DFT results

InPd2Ga intermetallic (Cmcm) by PET-OMat-S (machine-learned potential) (remark: without LO-TO splitting) → highest zone-center phonon frequency 188 cm⁻¹
ScAlN2 (scandium aluminum nitride) (P4/mmm), +1.6% biaxial strain in the (001) plane, other dimensions held by r²SCAN (remark: without LO-TO splitting) → highest zone-center phonon frequency 643 cm⁻¹
AuGaSe2 (gold gallium selenide) (P4_2/m), -1% biaxial strain in the (110) plane by PBEsol (remark: without LO-TO splitting) → highest zone-center phonon frequency 281 cm⁻¹
Cu2MnSiSe4 (I-42m), +1.6% biaxial strain in the (001) plane, other dimensions held by SevenNet-0 (machine-learned potential) (remark: without LO-TO splitting) → highest zone-center phonon frequency 348 cm⁻¹
GeO2 (I4/m) by PBEsol (remark: without LO-TO splitting) → highest zone-center phonon frequency 799 cm⁻¹ [expt.: GeO2 (rutile-type, P42/mnm): highest zone-centre phonon = 873 cm⁻¹ (300 K, micro-Raman spectroscopy)]
NaScRuH6 (sodium scandium ruthenium hydride) (F-43m) by r²SCAN (remark: without LO-TO splitting) → highest zone-center phonon frequency 1942 cm⁻¹
HfGe (Pnma) by PBEsol (remark: without LO-TO splitting) → highest zone-center phonon frequency 248 cm⁻¹
Hf2MoFe intermetallic (Fm-3m) by LDA (remark: without LO-TO splitting) → highest zone-center phonon frequency 191 cm⁻¹
Li2MgSiSe3S (P1) by PBEsol (remark: without LO-TO splitting) → highest zone-center phonon frequency 480 cm⁻¹
B7N5P2 (I-4m2) by PET-OMat-S+D3(BJ) (machine-learned potential) (remark: without LO-TO splitting) → highest zone-center phonon frequency 1111 cm⁻¹
Sr2GeO4 (I4/mmm), +1% biaxial strain in the (001) plane by PBEsol (remark: without LO-TO splitting) → highest zone-center phonon frequency 571 cm⁻¹
Fr2BaSrF6 (francium barium strontium fluoride) (Fm-3m), +1% biaxial strain in the (111) plane by r²SCAN (remark: without LO-TO splitting) → highest zone-center phonon frequency 424 cm⁻¹
TlPbGaF6 (thallium lead gallium fluoride) (P3) by PET-MAD-S 1.6 (machine-learned potential) (remark: without LO-TO splitting) → highest zone-center phonon frequency 516 cm⁻¹
MgCd2ZnSe4 (magnesium cadmium zinc selenide) (R3m) by r²SCAN (remark: without LO-TO splitting) → highest zone-center phonon frequency 305 cm⁻¹
Sr2NbO4 (strontium niobium oxide) (I4/mmm), at 5 GPa by r²SCAN (remark: without LO-TO splitting) → highest zone-center phonon frequency 675 cm⁻¹
Pb3S2Se (C2/c), -0.8% biaxial strain in the (001) plane by PBEsol (remark: without LO-TO splitting) → highest zone-center phonon frequency 211 cm⁻¹